Compound & Space group & Case & Method & Remark & Heat of formation [eV atom⁻¹] & observed \\
\hline
orthorhombic Ba2CaFeO4 & Pmmm & - & PBEsol & - & -2.19 & - \\
rhombohedral CdMn2O6Sn & R3 & - & PBE & - & -1.42 & - \\
tetragonal O8Si3Sn & P-4m2 & - & r2SCAN & - & -2.58 & - \\
tetragonal BiO6Sr2Ta & P4/mmm & - & LAK & doubtful: it includes the strain energy of another functional's geometry & -2.55 & - \\
CuCo3PtNi3 & P-4m2 & - & PBEsol & - & 0.02 & - \\
trigonal AgCoCu & P3m1 & - & AM05 & doubtful: it includes the strain energy of another functional's geometry & 0.33 & - \\
tetragonal Bi2CdMn & P4/nmm & - & r2SCAN & not the ground state; doubtful: it includes the strain energy of another functional's geometry & 0.19 & - \\
orthorhombic Al2AsO8P & P222 & - & PBE+D3(BJ) & - & -1.98 & - \\
orthorhombic BPTe4 & I222 & - & PBE+D3(BJ) & - & 0.31 & - \\
Pd3Ni3GeSi2 & P-6 & - & PBEsol & doubtful: it includes the strain energy of another functional's geometry & -0.61 & - \\
tetragonal Ge2Si & I4/mmm & - & PW91 & - & 0.44 & - \\
Mn2AuNiSb2 & P-62m & - & PBEsol & - & 0.20 & - \\
trigonal Nb2PtS2Se4 & P3m1 & - & PET-OMAD-S (machine-learned potential) & doubtful: it includes the strain energy of another functional's geometry & -0.73 & - \\
trigonal AlGaIn4N6 & P3m1 & - & PET-OMAD-S (machine-learned potential) & - & -0.28 & - \\
TaNb3As2N2 & Cm & - & MACE-MPA-0 (machine-learned potential) & doubtful: it relaxed to a cell whose proportions differ from the given one's by over 8% & -0.56 & - \\
trigonal Cd4Hg2S5Te & P3m1 & - & r2SCAN & doubtful: it includes the strain energy of another functional's geometry & -0.55 & - \\
Cd3Te3O10 & P21 & - & PBEsol & - & -1.13 & - \\
rhombohedral GeS4Sb2 & R3m & - & rev-vdW-DF2 & - & -0.31 & - \\
Fe3Co2Ni & P-3m1 & - & SevenNet-0 (machine-learned potential) & - & -0.03 & - \\
tetragonal Hg2Si2Sr & I4/mmm & - & r2SCAN & - & -0.19 & - \\
tetragonal O2SnZn & P4mm & - & r²SCAN+D3(BJ) & - & -1.26 & - \\
tetragonal C5Mo2Ta2Ti & I4/mmm & - & r2SCAN & - & -0.49 & - \\
trigonal CdSeTe5Zn5 & P3m1 & - & PET-MAD-S 1.6 (machine-learned potential) & - & -0.60 & - \\
beta-Si3N4 & P63/m & started as P63 & r2SCAN & - & -1.28 & formation enthalpy = -828 kJ/mol (powder, 298.15 K, fluorine combustion calorimetry) \\
trigonal HfMo3N6Ti2 & P3m1 & - & LDA & - & -1.58 & - \\
tetragonal CuGeO2 & P4/nmm & - & PW91 & doubtful: it includes the strain energy of another functional's geometry & -0.83 & - \\
Mg3Au3GaSb & R3m & - & MACE-MPA-0 (machine-learned potential) & - & -0.30 & - \\
tetragonal Ag2As2Sr & P4/nmm & - & PET-OMat-S (machine-learned potential) & - & -0.44 & - \\
orthorhombic C4GeSi3 & Pmm2 & - & PET-OMAD-S (machine-learned potential) & doubtful: it includes the strain energy of another functional's geometry & 0.40 & - \\
monoclinic RhRu2 & C2/c & - & PET-OMat-S (machine-learned potential) & - & 0.01 & - \\
hexagonal AuNi2Sn & P-6m2 & - & PBEsol & - & 0.00 & - \\
tetragonal AlCoNiTi & P4mm & - & MACE-MPA-0 (machine-learned potential) & - & -0.54 & - \\